Simulation summary

Ti2AlN [P6_3/mmc] by r2SCAN+D3(BJ) -> atomic volume 13 Å³ per atom
10H-SiC [P3m1], at a pressure of 4 GPa by PET-MAD-S 1.6 (machine-learned potential) -> atomic volume 10 Å³ per atom [lab value: SiC (P3m1) at ambient pressure: volume = 10.34 Å³/atom (diffraction)]
Mg2PbSe4 [I-42m] by HSE -> Debye temperature from elastic wave velocities 172.2 K
K4PdPtS4 [Cm] by r2SCAN-L -> E_f -1.0 eV per atom
BaRuIn3 [Pm-3m] by SOGGA -> lowest q = 0 optical phonon frequency ν_opt (minus sign if imaginary) 59.77 1/cm
ZrIn2Al [I4/mmm] by GGA-PBEsol -> near-Fermi-level density of states (DOS, window half-width ≈ 0.2 eV) 0.344 states/eV per atom, mean Fermi velocity ⟨vF⟩ 6.291 10⁵ m/s, VRH shear modulus G 65.31 GPa, polycrystalline Young's modulus (Hill) 159.3 GPa, single-crystal elastic constant C11 163.2 GPa, single-crystal elastic constant C12 82.60 GPa
Zr3NbN4 [Pm-3m] by r²SCAN -> near-Fermi-level density of states (DOS, window half-width ≈ 0.4 eV) 0.405 states/eV per atom, maximum zone-centre vibrational frequency of the computational cell 510.6 1/cm
Zr2Pt2GeSn [R3m] by HSE -> calculated minimum direct band gap 1.888 eV